Computed values

Nb₅Ni₂ (I4/mmm), under 8 GPa pressure | r2SCAN+rVV10 | computed band gap E_g 0.00 eV
HfPdNiAl (P6₃mc) | PBEsol | computed band gap E_g 0.00 eV
thortveitite-type manganese pyrovanadate, biaxial ε_∥ = -0.8%, (001) plane | WC+U | computed band gap E_g 1.73 eV [experiment: unstrained Mn2V2O7 (beta, monoclinic thortveitite-like, C2/m): band gap = 1.75 eV (powder, UV-vis diffuse reflectance)]
Pb4ZnS2Se3 (R-3m) | HSE12s+SOC | computed band gap E_g 0.15 eV
Mg₂ZrTaN₄ (Imma), Imma configuration, 62% heteroatomic pairs | HSE06 | computed band gap E_g 0.00 eV
CsCu₂P (I4₁/amd), under 2 GPa pressure | r2SCAN | computed band gap E_g 0.86 eV
Zr8Ru3Pd (P4/mmm), on the lattice of Ti8Ru3Pd | HSE03 | computed band gap E_g 0.00 eV
C₆H₄Br₂O₂Se (Pc), under 1.5 GPa pressure | HSE06+D3(BJ) | computed band gap E_g 3.94 eV
IrO₂ (iridium oxide) (Pa3̄) | rSCAN | computed band gap E_g 0.00 eV [experiment: IrO2 (rutile, P42/mnm): band gap = 0 eV (metallic, no gap)]
UFeS₃ (Cmcm), under uniaxial strain of +2.4% in the [001] direction | HSE06 (remark: doubtful: it relaxed to a cell whose proportions differ from the given one's by over 8%) | computed band gap E_g 1.68 eV
NaAl2S3I (Cm) | vdW-DF-C09 | computed band gap E_g 2.39 eV
RbCuF6 (R-3) | MS1 | computed band gap E_g 1.34 eV